Calculated properties

Sc5Bi4Se (I4/mmm), (001) surface, 14.6 Å film by HISS -> calculated band gap 0.00 eV
Nb2MoTe6 (C2/m, No. 12) by HSE06+D3(BJ) -> calculated band gap 0.00 eV
CsCdTlCl6(11-20) surface (P312, No. 149), 10.2 Å slab by HSE06 hybrid DFT -> calculated band gap 3.40 eV
V16ON (Cmmm) by GAM -> calculated band gap 0.00 eV
W2MoGe2Si4 (I4mm, No. 107) by HSE06 hybrid DFT -> calculated band gap 0.00 eV
Sr2Rh3Sb4 (Fmmm, No. 69) by HSE06 hybrid DFT -> calculated band gap 0.00 eV
ScZrIn(100) surface (I4mm, No. 107), 4.9 Å slab by r²SCAN+D3(BJ) -> calculated band gap 0.00 eV
Mo2CoNi2Si4(10-10) surface (P-3m1, No. 164), 9.8 Å slab by HSEsol -> calculated band gap 0.00 eV
In5AlAsP3Sb2 (Pm) by HSE06 hybrid DFT -> calculated band gap 0.38 eV
GeI2 (R-3m), sheet, 3 layers by HISS -> calculated band gap 2.94 eV; vs measured: bulk GeI2 (P-3m1): band gap = 2.59 eV (optical measurement)
AlSbO4 (C2/m) by DD-PBE0 -> calculated band gap 5.26 eV
BaSrPt(11-20) surface (P3m1, No. 156), 11.0 Å slab by HSE03 -> calculated band gap 0.00 eV
ordered W0.625Mo0.375(10-10) surface (R32, No. 155), 6.1 Å slab by r2SCAN meta-GGA -> calculated band gap 0.00 eV
ordered W0.5Mo0.5, (111)-oriented slab, ≈7-Å-thick layer by HSE06 hybrid DFT -> calculated band gap 0.00 eV
In2Ga2Se5Te (Cm, No. 8) by rVV10 -> calculated band gap 0.00 eV
Ti10B5CSi4 (Pm, No. 6) by HSE06 hybrid DFT -> calculated band gap 0.00 eV
V2AuS4 (Imm2), (100) surface, 6.3 Å film by DFT (PBEsol) -> calculated band gap 0.00 eV
Ni2AuZn (Pmmn, No. 59) by HSE06 hybrid DFT -> calculated band gap 0.00 eV
PbO (lead(II) oxide) (P212121, No. 19), (001) face, 13.0 Å slab by DFT-LDA -> calculated band gap 1.78 eV; vs measured: bulk PbO (tetragonal alpha-PbO, P4/nmm): band gap = 1.9 eV (optical measurement)
PtNb2S4Se2 (C2/m, No. 12), 2D slab, number of layers: 1 by SOGGA -> calculated band gap 0.00 eV
YCuMnTe3 (Cmcm, No. 63), 2D slab, number of layers: 1 by HSE06 hybrid DFT (remark: doubtful) -> calculated band gap 0.43 eV
CaMg2Cu2 (I4/mmm) by r²SCAN+D3(BJ)-ATM -> calculated band gap 0.00 eV
HfTi2AlN (Cmcm) by TM -> calculated band gap 0.00 eV
MgTi2C(11-20) surface (R3m, No. 160), 4.6 Å slab by PBEsol+DMFT -> calculated band gap 0.00 eV